Computed values

| Crystal | Space group | System | Method | Remark | Cell volume per atom [Å3/atom] | measured |
|---|---|---|---|---|---|---|
| monoclinic Ti3CN2 | C2/m | - | DFT-PBEsol | - | 9.5 | - |
| rhombohedral Sc4InN5 | R-3m | - | DFT-PBEsol | - | 11.5 | - |
| corundum-type Rh2O3 | - | +1% biaxial strain parallel to (10-10) | MACE-MPA-0+D3(BJ) (machine-learned potential) | - | 10.8 | - |
| tetragonal ZrBaO3 | I4/mcm | - | rigid-ion Morse (force field) | doubtful | 14.8 | ZrBaO3 (Pm-3m): volume = 14.73 Å³/atom (diffraction) |
| rhombohedral Ti2NiCoO6 | R3 | - | DFT (r2SCAN) | not the ground state | 10.1 | - |
| orthorhombic Ga2In2P3Sb | Amm2 | Amm2 ordering | PET-OMat-S+D3(BJ) (machine-learned potential) | - | 24.9 | - |
| wurtzite GaN | P63mc | -0.5% uniaxial strain along [11-20] | DFT-PBE | - | 11.7 | unstrained GaN (P63mc): volume = 11.52 Å³/atom (diffraction) |
| Cu2MgSiO4 | P-3m1 | - | rigid-ion Morse (force field) | - | 11.0 | - |